Computed values

We ran DFT (PBEsol) on CoAuSn (space group I4/mmm) (at 12 GPa) and found that its density of states within about 0.2 eV of the Fermi level is 0.766 states/eV per atom.

When monoclinic MnFeCo3PtNi2 (space group P2/m, no. 10) is calculated with rVV10, the density of states within about 0.2 eV of the Fermi level is 1.203 states/eV per atom, the spin polarisation near the Fermi level is -3.10 % and the largest spin moment on one atom is 2.806 μB.

When LiYbSn (space group P-6m2) is calculated with DFT (PBEsol), the density of states within about 0.2 eV of the Fermi level is 0.410 states/eV per atom.

We ran r2SCAN meta-GGA on hexagonal Nb6CuAsP (space group P-6, no. 174) (+1.2% biaxial strain parallel to (0001)) and found that its density of states within about 0.2 eV of the Fermi level is 0.847 states/eV per atom, its energy relative to the unstrained cell is 3.309 meV/atom and its mean in-plane stress, positive in tension is 2.725 GPa.

When rock salt neptunium mononitride is calculated with PBEsol+SOC, the density of states within about 0.2 eV of the Fermi level is 1.889 states/eV per atom, the largest spin moment on one atom is 2.242 μB and the largest orbital moment on one atom, in size is 2.353 μB. In experiments on it, the ordered moment is 1.4 μB (polycrystal, for Np).

When tetragonal Ti3Mo4 (space group I4/mmm, no. 139) (P = 10 GPa) is calculated with r2SCAN meta-GGA, the density of states within about 0.2 eV of the Fermi level is 0.972 states/eV per atom.

When SbBSe (space group R-3m) (+3% biaxial strain in the (0001) plane) is calculated with r2SCAN meta-GGA, the density of states within about 0.2 eV of the Fermi level is 0.137 states/eV per atom.

When monoclinic GaB3NP3 (space group Pm, no. 6) is calculated with GFN1-xTB (tight binding), the density of states within about 0.2 eV of the Fermi level is 0.073 states/eV per atom.

We ran r2SCAN meta-GGA on tetragonal Zn2PbTe4 (space group I-42m, no. 121) and found that its density of states within about 0.2 eV of the Fermi level is 0.208 states/eV per atom.

When MgLaFe2Sb2 (space group P-3m1) is calculated with WC, the density of states within about 0.2 eV of the Fermi level is 1.158 states/eV per atom, the spin polarisation near the Fermi level is -38.57 % and the largest spin moment on one atom is 1.804 μB.

We ran DFT (PBEsol) on cubic In2CaGe (space group Fm-3m, no. 225) and found that its density of states within about 0.2 eV of the Fermi level is 0.338 states/eV per atom and its mean Fermi velocity is 9.716 10⁵ m/s.

We ran HSE06 hybrid DFT on fcc cobalt metal (-1% [001] uniaxial strain) and found that its density of states within about 0.2 eV of the Fermi level is 0.432 states/eV per atom, its spin polarisation near the Fermi level is -53.85 % and its largest spin moment on one atom is 1.974 μB. As measured, Co (cubic close-packed (fcc), nanocrystalline, Fm-3m) has an ordered moment of 1.8 μB (film, 21.6 nm, for Co, 300 K, SQUID magnetometry).

When trigonal CoNi3Ag2 (space group P3m1, no. 156) is calculated with r2SCAN meta-GGA, the density of states within about 0.2 eV of the Fermi level is 1.003 states/eV per atom, the spin polarisation near the Fermi level is -72.00 % and the largest spin moment on one atom is 1.996 μB.

When PtNb2Te6 (space group C2/m) is calculated with r²SCAN+rVV10 (remark: doubtful: the k-mesh, or the interpolation on it, may be too coarse), the density of states within about 0.2 eV of the Fermi level is 0.495 states/eV per atom.

When NiAs-type PtSn (space group P63/mmc) (+0.75% biaxial strain in the (11-20) plane) is calculated with DFT (PBEsol), the density of states within about 0.2 eV of the Fermi level is 0.373 states/eV per atom, the mean Fermi velocity is 9.508 10⁵ m/s, the energy relative to the unstrained cell is 1.158 meV/atom and the mean in-plane stress, positive in tension is 1.442 GPa.

When In3As2Sb (space group Immm) (+1% biaxial strain in the (001) plane) is calculated with r²SCAN+SOC, the density of states within about 0.2 eV of the Fermi level is 0.531 states/eV per atom.